First-principles data

* Nb6InAl [Pm-3]: r2SCAN volumetric mass density 8.04 g/cc, decomposition energy ΔEd (compound minus competing phases) 36 meV/atom, E_coh per atom 5.69 eV/atom, total DOS at the Fermi energy 1.38 per eV per atom
* tetragonal LaVO4 [I41/amd], O on V's site: the study of a defect in HSE06 (with r²SCAN's lattice and size correction) donor ionisation energy EC − ED calculated with HSE06 3.57 eV, acceptor transition level of the defect above the valence band maximum (HSE06) 2.51 eV, deepest defect level from the nearest band edge (HSE06) 2.16 eV
* antiperovskite Ti3InN: r2SCAN largest local moment 0.39 Bohr magnetons, magnetisation μ0M 0.00 T, abs(P(EF)) 0.00 %, energy gain of the FM state over the most stable alternative spin configuration -8.2 meV per magnetic atom
* Ho5BeS4 [I4/m]: r²SCAN+rVV10 (remark: 4f moments left out) magnetic moment per atom 0.00 μB/atom
* Sc3Au2In3 [P-62m]: r2SCAN volumetric mass density 8.60 g/cc, decomposition energy ΔEd (compound minus competing phases) -5 meV/atom, E_coh per atom 3.97 eV/atom, total DOS at the Fermi energy 0.49 per eV per atom
* Ba3Nb16O23 [Cmmm]: r2SCAN shear modulus of elasticity 107 GPa, E 272 GPa
* corundum-type Cr2O3: r2SCAN volume per atom 9.6 Å³ per atom [experimental value: volume 9.65 Å³/atom (diffraction)]
* Zr4CN3 [Pm-3m], (100) slab, slab: large: RPBE DFT (RPBE) adsorption energy for H* 0.02 eV, DFT (RPBE) adsorption energy for N* -0.23 eV, DFT-RPBE ΔΔE_ads(H − N) 0.254 eV